First-principles data

Task: estimate the DFT-PBEsol result for Gd₂MoO₂ (I4/mmm).
Answer: N(E) within ~0.4 eV of E_F 0.720 states/eV per atom, spin polarisation of the electronic states near the Fermi level -77.07 % and largest atomic spin magnetic moment 6.804 μ_B

Q: What does HSEsol give for TiTaRuNi₃ (R3m)?
A: The N(E) within ~0.4 eV of E_F is 0.629 states/eV per atom.

Q: What does DFT-PBEsol give for V₂B₃ (Cmcm)?
A: The calculated electronic band gap is 0.00 eV.

Q: What does rev-vdW-DF2 give for HfZrTi₂Te₈ (P2/m) (1/1 SL)?
A: The formation energy from the elements is -0.78 eV/atom.

Q: What does DFT (LDA) give for a 2D sheet of HfSSe (bilayer, 180° twist, Se on top of S) (remark: doubtful)?
A: The ionisation energy is 5.69 eV.

Q: What does DFT-r2SCAN give for B2 NiMn (Pm3̄m)?
A: The V/N is 12.4 A^3/atom.
In the lab, it shows a volume of 13.23 Å³/atom (diffraction).

Task: estimate the r2SCAN+D3(BJ) result for Al2SeSBr2 (Pm) (remark: doubtful).
Answer: reciprocal of the direction-averaged inverse hole effective mass 1.045 m₀

Task: estimate the DFT-r2SCAN result for HfZrNi₂Au₂Al₂ (P3m1) (3/3 SL).
Answer: formation energy from the elements -0.64 eV/atom

Q: What does DFT-PBEsol give for aluminum monotelluride (P6₃/mmc)?
A: The V/N is 24.4 A^3/atom.

Q: What does DFT-PBEsol give for Ti2As (I4/mmm)?
A: The formation energy from the elements is -0.91 eV/atom.

Q: What does PET-OMat-S (machine-learned potential) give for NbMoCN (P6̄m2) (4/4 SL)?
A: The bulk modulus K is 318 GPa.

Q: What does DFT-HSE06 give for Sr₂Ag₂Pd₂ZnGe₃ (P4̄m2) (1/1 SL)?
A: The N(E) within ~0.4 eV of E_F is 0.374 states/eV per atom.

Task: estimate the WC result for FeRuN₄ (P2/m) (1/1 SL).
Answer: V/N 8.3 A^3/atom

Task: estimate the optB88-vdW result for Zn₂VSe₄ (I4̄).
Answer: V/N 23.8 A^3/atom

Q: What does PBEsol+SOC give for Mo₃W₃Si₂ (R32) (1/1 SL)?
A: The N(E) within ~0.4 eV of E_F is 0.469 states/eV per atom.

Q: What does DFT-PBEsol give for CuAuAgIn (P2₁/m) (2/2 SL)?
A: The average nearest-neighbor distance around Au (CN = 12) is 2.891 Å and the average nearest-neighbor distance around Cu (CN = 12) is 2.817 Å.